DFT results

Compound  Space group  Case  Theory  Volume [Å³/atom]  experiment
L12 Pd3Fe  -  -  DFT (PBEsol)  14.0  -
Ga3P2As  No. 156  (0001)-plane biaxial strain: -0.8%  CHGNet 0.3.0+D3(BJ) (machine-learned potential)  20.7  -
fcc Ag  -  -  DFT (PBEsol)  16.6  volume = 17.06 Å³/atom (diffraction)
HfSn2PtSe8  No. 12  -  WC  25.8  -
YSc2InN4  I4/mmm  -  SevenNet-0 (machine-learned potential)  12.8  -
ZnFe2S4  No. 227  -  DFT (PBE)  16.5  -
Sc5AlN6  No. 10  ε_[001] = -3%, uniaxial  DFT (PBEsol)  10.6  -
wurtzite SiGe  P63mc  +2% biaxial strain in the (0001) plane  Tersoff (force field)  21.9  -